hexagonal CuFeO<sub>2</sub> / r²SCAN+U / net magnetic moment μ: 0.00 μB/atom; vs experiment: CuFeO2 (delafossite, rhombohedral, R-3m): saturation moment per atom 1.25 μB (powder, in a saturating field, 8 K, pulsed-field magnetization)
HfNi<sub>2</sub>B<sub>2</sub> (I4/mmm, No. 139) / r2SCAN meta-GGA / net magnetic moment μ: 0.00 μB/atom
Dy3InSe2 (P-3m1) / r²SCAN+rVV10 (remark: 4f moments left out) / net magnetic moment μ: 0.00 μB/atom
Mn5PdS8 (C2/m) / r2SCAN meta-GGA (remark: the magnetic order is undecided) / net magnetic moment μ: 0.00 μB/atom